With r2SCAN, we obtain for Cu3Si5P8 in C2 an enthalpy of formation of -0.26 eV atom⁻¹.
Calculations on PaScOs2 in Fm-3m with r2SCAN yield an enthalpy of formation of -0.37 eV atom⁻¹.
Calculations on ZrGeTe3Se in P21/m with r2SCAN yield an enthalpy of formation of -0.68 eV atom⁻¹.
Calculations on TiP in Fm-3m with PBEsol yield an enthalpy of formation of -1.18 eV atom⁻¹. As measured, TiP (hexagonal, P63/mmc) has a formation enthalpy of -283 kJ/mol (298 K).
With r2SCAN, we obtain for Li2HPO4 in Pnma an enthalpy of formation of -2.24 eV atom⁻¹.
With r2SCAN, we obtain for L21 DyAg2In an enthalpy of formation of -0.42 eV atom⁻¹.
Calculations on ScAl2Si2 in P-3m1 with r2SCAN yield an enthalpy of formation of -0.32 eV atom⁻¹.
With r2SCAN, we obtain for NiP4 in P21 an enthalpy of formation of -0.06 eV atom⁻¹.
With r2SCAN, we obtain for Li2CuTaSe4 in P-42m an enthalpy of formation of -0.99 eV atom⁻¹.
Calculations on LiC in R-3m with r2SCAN yield an enthalpy of formation of 0.12 eV atom⁻¹. Measurements on Li2C2 (Immm) find a formation enthalpy of -59.4 kJ/mol (give or take 0.022, at 298 K, from the heat of hydrolysis).
Calculations on alpha-GeTe with r2SCAN+rVV10 yield an enthalpy of formation of -0.04 eV atom⁻¹. Experimentally, it has a formation enthalpy of -49.5 kJ/mol (powder, 298 K).
With r2SCAN, we obtain for SmCoGe2 in Cmcm an enthalpy of formation of -0.65 eV atom⁻¹.